{"compound": "Ti8N5", "space_group": "P-4m2", "method": "r2SCAN meta-GGA", "density [g/cc]": 5.01, "energy above the convex hull of competing phases [meV atom⁻¹]": 44, "cohesion energy [eV/atom]": 6.30, "DOS at the Fermi level [per eV per atom]": 0.49}
{"compound": "Sr2Pd3Bi5", "space_group": "Ibam", "method": "r2SCAN+rVV10", "mean atomic volume [A^3/atom]": 27.0}
{"compound": "SnO(SO4)", "space_group": "C2/c", "method": "the Bethe-Salpeter equation (on r2SCAN's bands, from G0W0's gap)", "theoretical excitation energy of the lowest bright exciton (using the G0W0 quasiparticle gap) [eV]": 5.28}
{"compound": "HfNbCu", "space_group": "P4/nmm", "method": "the bands' velocities (r2SCAN, with PBEsol's spin-orbit correction)", "r²SCAN intraband plasma frequency with spin-orbit coupling correction, if any [eV]": 5.16}
{"compound": "SnGe4O9", "space_group": "C2", "method": "MPB, on r2SCAN with the gap of HSE06", "minimum pitch between two waveguides at 532 nm [nm]": 1031}
{"compound": "Zn4TeSe2S", "space_group": "I-42m", "method": "r2SCAN meta-GGA", "BTE-calculated LTC along the a axis at 300 K using r2SCAN [W m-1 K-1]": 12.46, "lattice contribution to the thermal conductivity along b at 300 K (Boltzmann transport, r2SCAN meta-GGA) [W m-1 K-1]": 12.46, "κL along c at 300 K (r2SCAN-BTE) [W m-1 K-1]": 12.80, "phonon mean free path at 50% cumulative lattice thermal conductivity at 300 K (BTE, r2SCAN) [nm]": 180.3, "κL (avg., isotopically pure, 300 K, r2SCAN-BTE) [W m-1 K-1]": 13.13, "fractional four-phonon contribution to the inverse lifetime of heat-carrying phonons at 300 K from Boltzmann transport theory at the r2SCAN level [%]": 14.1}
{"compound": "LaNb2O6", "space_group": "C2/m", "method": "r2SCAN meta-GGA", "density [g/cc]": 5.45, "energy above the convex hull of competing phases [meV atom⁻¹]": 70, "cohesion energy [eV/atom]": 6.90, "DOS at the Fermi level [per eV per atom]": 0.08}
{"compound": "CuGa3As2Se2", "space_group": "P-4m2", "method": "r2SCANh", "enthalpy of formation [eV/atom]": -0.55}
{"compound": "LiYMgWO6", "space_group": "P2_1", "method": "r2SCAN, at 0 K, by one route", "spontaneous polarization [μC/cm2]": 44.5}
{"compound": "NiSn(BO3)2", "space_group": "R-3", "method": "r2SCAN+U", "density [g/cc]": 5.17, "energy above the convex hull of competing phases [meV atom⁻¹]": -30}
{"compound": "ScRh2Sn2", "space_group": "P4/nmm", "method": "r2SCAN meta-GGA", "density [g/cc]": 8.12, "energy above the convex hull of competing phases [meV atom⁻¹]": 268, "cohesion energy [eV/atom]": 4.81, "DOS at the Fermi level [per eV per atom]": 0.62}
{"compound": "Cd2ZnTe2Se", "space_group": "Cmc2_1", "method": "r2SCAN meta-GGA", "λ (r2SCAN, 0.05 holes/atom)": 0.196, "r2SCAN logarithmically averaged phonon energy ħω_log at a doping of 0.05 holes per atom [meV]": 7.3, "anisotropic Tc at a doping of 0.05 holes per atom (r2SCAN) [K]": 0.0, "r2SCAN superconducting transition temperature at a doping of 0.05 holes per atom [K]": 0.0}
{"compound": "SnSe2", "space_group": "Pa-3", "method": "r2SCAN meta-GGA", "total magnetic moment per atom [μB per atom]": 0.00}
{"compound": "K2PtO2", "space_group": "Immm", "method": "AMSET without the carriers' screening of phonons (r2SCAN's bands fitted to HSE06's, with spin-orbit coupling)", "polar optical phonon (POP) fraction of intrinsic hole scattering at 600 K [%]": 97, "best-to-worst-axis S²σ ratio at 600 K from AMSET, at the hole concentration that maximises the best-axis S²σ": 95.9, "maximum p-type power factor along the best axis at 600 K from AMSET [μW/(cm K²)]": 9.2, "p-type conductivity at p = 10¹⁹ cm⁻³ and 600 K (AMSET) [S/cm]": 2, "μp from AMSET at 600 K and 10¹⁹ holes/cm³ [cm2/V·s]": 1}
{"compound": "Sr6YAl(BO3)6", "space_group": "R-3", "method": "harmonic phonons in HSE06 (as a correction to r2SCAN's)", "first moment of the normalized HSE06 phonon DOS [cm-1]": 484, "HSE06 zero-point energy [meV atom⁻¹]": 90.1, "lowest phonon frequency at cell-doubling wavevectors (HSE06, negative if imaginary) [cm-1]": 67, "highest phonon wavenumber from the HSE06 hybrid functional [cm-1]": 1394, "HSE06 rms displacement of Sr along one axis at 0 K [Å]": 0.041, "HSE06 mean force constant of Sr [N/m]": 112.2}
{"compound": "Li2MgCdP2", "space_group": "P-4m2", "method": "HSE06 hybrid DFT", "theoretical smallest valence-to-conduction band separation at the same k-point [eV]": 2.23, "theoretical band-gap energy (incl. SOC) [eV]": 2.03, "density [g/cc]": 3.22, "energy above the convex hull of competing phases [meV atom⁻¹]": 1}
{"compound": "Ba4Ag3Zn", "space_group": "Pmm2", "method": "r2SCAN+rVV10", "K0 [GPa]": 23}
{"compound": "Ta3W2Os", "space_group": "Cmmm", "method": "r2SCAN meta-GGA", "enthalpy of formation [eV/atom]": -0.28}
{"compound": "rhombohedral BaTiO3", "space_group": "R3m", "method": "r2SCAN meta-GGA", "density [g/cc]": 5.94, "energy above the convex hull of competing phases [meV atom⁻¹]": -41, "cohesion energy [eV/atom]": 6.46, "measured": "BaTiO3 (tetragonal, P4mm): density = 6000 kg/m³"}
{"compound": "Sc4SiSe3", "space_group": "I4/mmm", "method": "r2SCAN meta-GGA", "electrical resistivity due to phonon scattering at 300 K in the direction of highest conductivity (r²SCAN plus any spin-orbit coupling correction) [μΩ cm]": 19.70}
{"compound": "In8SbAs7", "space_group": "F-43m", "method": "r2SCAN meta-GGA", "modulus of rigidity [GPa]": 28, "elastic modulus [GPa]": 71}
{"compound": "Sr2NiWO6", "space_group": "I4/m", "method": "r2SCAN+U", "mean atomic volume [A^3/atom]": 12.3, "measured": "volume = 12.22 Å³/atom (diffraction)"}
{"compound": "CuSe3Br", "space_group": "Pmna", "method": "HSE06 hybrid DFT", "theoretical smallest valence-to-conduction band separation at the same k-point [eV]": 1.97}
{"compound": "Ho2Al3Si2", "space_group": "C2/m", "method": "r2SCAN, from the optical spectrum", "plasma frequency of the Drude term [eV]": 4.38}